InAl$_{3}$Ga$_{2}$N$_{6}$ (indium aluminum gallium nitride) in Cm by PBEsol -> a-axis lattice constant 16.68 Å, unit cell dimension b 3.193 Å, unit-cell parameter c 5.194 Å
Hf5ZrN6 in P-6m2, W substituting for Hf (site 3 of 3), 6.67% W by PBE -> a-axis lattice constant 3.143 Å, unit-cell parameter c 16.42 Å, doped-site bond distance d$_{avg}$, averaged over the 6 nearest neighbours 2.230 Å, volume change per atom -0.947 %
SrS$_{2}$ (strontium sulfide) in I4/mcm by r2SCAN -> a-axis lattice constant 6.128 Å, unit-cell parameter c 7.683 Å [expt.: a = 6.095, c = 7.616 Å (cell quoted from ICSD entry 642)]
In2GaAl2P5 in Cm by PBEsol -> a-axis lattice constant 13.19 Å, unit cell dimension b 3.973 Å, unit-cell parameter c 9.729 Å
graphite (C) in P63/mmc, B substituting for C (site 1 of 2), under +3% of biaxial strain in the (0001) plane, 1 in 48 by rVV10 -> a-axis lattice constant 2.544 Å, unit-cell parameter c 6.787 Å, doped-site bond distance d$_{avg}$, averaged over the 3 nearest neighbours 1.535 Å, volume change per atom 0.643 %
InAl$_{4}$Sb$_{5}$ (indium aluminum antimonide) in R3m by PBEsol -> a-axis lattice constant 4.411 Å, unit-cell parameter c 54.02 Å, ρ 4.551 g/cm3, ⟨d$_{NN}$⟩ 2.681 Å, shortest interatomic contact 2.659 Å
TiBr$_{4}$ (titanium bromide) in C2/c, $\mathrm{S_{Br}}$ (1-fold site), x_S = 6.25% by PBE+D3(BJ) -> a-axis lattice constant 11.96 Å, unit cell dimension b 7.608 Å, unit-cell parameter c 6.316 Å, mean shortest interatomic distance from the doping site 2.193 Å, volume change per atom -1.220 %
CuPt-ordered Ga$_{2}$PAs by PBE -> a-axis lattice constant 3.977 Å, unit-cell parameter c 19.50 Å